GaAl5As4Sb2 in P3m1, +5.4% shear strain between [0001] and [1-100]
functional: r2SCAN
energy relative to the unstrained cell: 7.133 meV/atom
shear stress: 1.686 GPa

C10H18Br2N4S2Sn in P-1, +2.4% uniaxial deformation along [010]
functional: r2SCAN+D3(BJ)
remark: doubtful: the cells may differ in a second way, such as a distortion that only some of them made, so their differences needn't come from the stated change
volume: 11 Å³ per atom
lab value: unstrained C10H18Br2N4S2Sn (P-1): volume 11.75 Å³/atom (293 K, diffraction)

Pb4CdSe3Te2 in Cm
functional: MACE-MPA-0 (machine-learned potential)
shear modulus (Hill average): 16.07 GPa
Young's modulus (Hill average): 42.65 GPa
Poisson's ratio (Hill average): 0.327
longitudinal speed of sound in a polycrystal: 2.848 km/s
transverse speed of sound in a polycrystal: 1.444 km/s
elastic Debye temperature: 153.6 K

MgLa4Ag2Zn in R-3m
functional: HSE06
formation energy: -0.2 eV per atom

Ta2Mg4O9 in P3
functional: LDA
remark: doubtful: it includes the strain energy of another functional's geometry
formation energy: -2.9 eV per atom

HfAg2Cs2Se4 in C222
functional: PET-OMat-S (machine-learned potential)
volume: 33 Å³ per atom

ZnNi6Zr in P-6m2
functional: HISS
density of states within about 0.2 eV of the Fermi level: 0.230 states/eV per atom
spin polarisation near the Fermi level: 35.08 %
largest spin moment on one atom: 0.852 μB

Al4NPAs2 in P3m1
functional: PET-OMAD-S (machine-learned potential)
volume: 19 Å³ per atom

Rh3Mn2Cd in P4/mmm
functional: r2SCAN
density of states within about 0.2 eV of the Fermi level: 0.874 states/eV per atom
spin polarisation near the Fermi level: 57.76 %
largest spin moment on one atom: 3.704 μB

NiCuCo4Ti2 in P4/mmm, at a pressure of 10 GPa
functional: PBEsol
density of states within about 0.4 eV of the Fermi level: 0.882 states/eV per atom
spin polarisation near the Fermi level: -36.06 %
largest spin moment on one atom: 0.691 μB

scheelite HfGeO4
functional: r2SCAN
volume: 10 Å³ per atom
lab value: volume 10.34 Å³/atom (diffraction)

Zn8Co in P-62m
functional: PET-OMat-S (machine-learned potential)
elastic constant C44: 13.74 GPa
Poisson's ratio (Hill average): 0.370
longitudinal speed of sound in a polycrystal: 3.748 km/s
transverse speed of sound in a polycrystal: 1.704 km/s
elastic Debye temperature: 235.0 K

SnMnTl2Te4 in I-42m
functional: evGW0@r2SCAN
calculated band gap: 1.1 eV

PtGeO in Pca21
functional: r2SCAN
elastic Debye temperature: 349.6 K

Nb3Pd4Si4 in Immm
functional: MACE-MPA-0 (machine-learned potential)
remark: without LO-TO splitting
highest zone-center phonon: 436 cm⁻¹

GaSr3 in P4/mmm
functional: LDA
volume: 37 Å³ per atom

Ru7V in Fm-3m, in the VNi7 lattice
functional: PBEsol
bulk modulus: 835 GPa

BaB2O3F2 in P31m
functional: HSE06
calculated smallest direct gap: 9.334 eV

Cu7Cr in Fm-3m
functional: HSE06
volume: 13 Å³ per atom

Hg2Cd3Se5 in Imm2
functional: r2SCAN
volume: 29 Å³ per atom

ErCsTe2 in R-3m
functional: PBEsol
density of states within about 0.2 eV of the Fermi level: 2.183 states/eV per atom
mean Fermi velocity: 0.465 10⁵ m/s
spin polarisation near the Fermi level: -85.96 %
largest spin moment on one atom: 2.591 μB

ZrSc2Cd in P4/mmm, (001) in-plane biaxial strain of +1.5%
functional: N12
volume: 22 Å³ per atom

Al2PtTi in P21/m
functional: PBEsol
volume: 15 Å³ per atom

CoCrMn14 in P4/mmm, at a pressure of 16 GPa
functional: PBEsol
calculated band gap: 0.0 eV